Formula & Symmetry & System & Functional & Remark & Result & experiment \\
\hline
LuScSb & I4/mmm, No. 139 & - & HSE06 & - & density of states within about 0.2 eV of the Fermi energy 0.728 states/eV per atom & - \\
HfZrTaNbSn$_2$ & Aem2, No. 39 & - & HSE06 & - & calculated bandgap energy 0.00 eV & - \\
IrNi$_4$CuAl$_4$ & Cm, No. 8 & - & PET-OMat-S (machine-learned potential) & - & atomic volume 12.3 A^3/atom & - \\
Co$_3$Pt$_2$PdNi$_2$ & Pmmm, No. 47 & - & MS-B86bl & - & density of states within about 0.2 eV of the Fermi energy 0.833 states/eV per atom; spin polarisation of the electronic states near the Fermi level -57.00 %; maximum local spin moment 2.084 Bohr magnetons & - \\
CoCu$_3$Al$_6$ & P3m1, No. 156 & - & AM05 & - & density of states within about 0.2 eV of the Fermi energy 0.193 states/eV per atom & - \\
In$_3$AlAs$_2$Sb$_2$ & Amm2, No. 38 & - & r2SCAN & - & calculated lowest direct bandgap 0.173 eV & - \\
Rh$_6$PtCu & C2/m, No. 12 & - & r²SCAN+rVV10 & doubtful: it includes the strain energy of another functional's geometry & formation energy per atom 0.01 eV/atom & - \\
TiP-type HfAs & P6$_3$/mmc, No. 194 & +1% biaxial strain in the (0001) plane & LDA & - & density of states within about 0.2 eV of the Fermi energy 0.280 states/eV per atom; strain energy 2.040 meV atom⁻¹; mean in-plane normal stress in the tension-positive convention 1.839 GPa & - \\
Ta$_2$Mo$_2$S$_7$Te & P3m1, No. 156 & -0.5% uniaxial strain along [1-100] & rev-vdW-DF2 & - & density of states within about 0.4 eV of the Fermi energy 0.373 states/eV per atom; strain energy 0.283 meV atom⁻¹; longitudinal stress in uniaxial tension (+) or compression (−) -0.875 GPa & - \\
BaAuZn$_2$Ga & I4mm, No. 107 & - & HSE06 & - & formation energy per atom -0.42 eV/atom & - \\
Hf$_3$TiN$_2$ & Amm2, No. 38 & +1% biaxial strain in the (001) plane, other dimensions held & r2SCAN & - & ⟨d$_{NN}$⟩ 2.175 Å; d$_{min}$(Ti–first shell) 2.122 Å; first-shell Ti bond distance (max.) 2.124 Å & - \\
LaPdPtGe$_2$ & F222, No. 22 & F222 order & HSE06 & - & density of states within about 0.4 eV of the Fermi energy 0.456 states/eV per atom & - \\
Te2Se & R3m & -2.4% biaxial strain in the (0001) plane & PET-OMat-S+D3(BJ) (machine-learned potential) & - & atomic volume 28.5 A^3/atom & - \\
IrRhNi$_2$Al$_4$ & R$\bar{3}$m, No. 166 & - & HSE06 & - & density of states within about 0.2 eV of the Fermi energy 0.450 states/eV per atom & - \\
L12 Cu3Au & Pm-3m & - & SevenNet-0 (machine-learned potential) & - & formation energy per atom -0.02 eV/atom & formation enthalpy = -0.074 eV/atom (320 K) \\
Ga$_3$Al$_5$As$_3$Sb$_5$ & R3m, No. 160 & - & r²SCAN0+SOC & - & calculated bandgap energy 1.03 eV & - \\
Al$_3$NiRh & P3m1, No. 156 & - & rSCAN & - & density of states within about 0.2 eV of the Fermi energy 0.377 states/eV per atom & - \\
AuSi4 & Ccce & - & optB88-vdW & - & atomic volume 16.9 A^3/atom & - \\
MgMnRu$_4$Ga$_2$ & P4/mmm, No. 123 & at 2.5 GPa & r²SCAN+rVV10 & - & density of states within about 0.2 eV of the Fermi energy 0.694 states/eV per atom; spin polarisation of the electronic states near the Fermi level 30.42 %; maximum local spin moment 3.070 Bohr magnetons & - \\
Pt$_2$Cu$_4$Al & R3m, No. 160 & on the lattice of Ni2Cu4Al & PBEsol & - & density of states within about 0.2 eV of the Fermi energy 0.333 states/eV per atom & - \\
tantalum(IV) telluride & Fmm2, No. 42 & - & r²SCAN+D3(BJ) & - & density of states within about 0.2 eV of the Fermi energy 0.843 states/eV per atom; average Fermi velocity 2.834 10⁵ m/s & - \\
ErZr2Ga4 & I4/mmm & - & PBEsol & doubtful & density of states within about 0.2 eV of the Fermi energy 1.696 states/eV per atom; spin polarisation of the electronic states near the Fermi level -48.45 % & - \\
CoPd$_2$PtTe$_6$ & R$\bar{3}$, No. 148 & - & MACE-MPA-0 (machine-learned potential) & - & atomic volume 23.7 A^3/atom & - \\
trichromium dicarbide & P4/mbm, No. 127 & +0.5% biaxial strain in the (110) plane & OFR2 & - & density of states within about 0.2 eV of the Fermi energy 0.917 states/eV per atom; strain energy 0.625 meV atom⁻¹; mean in-plane normal stress in the tension-positive convention 2.686 GPa & - \\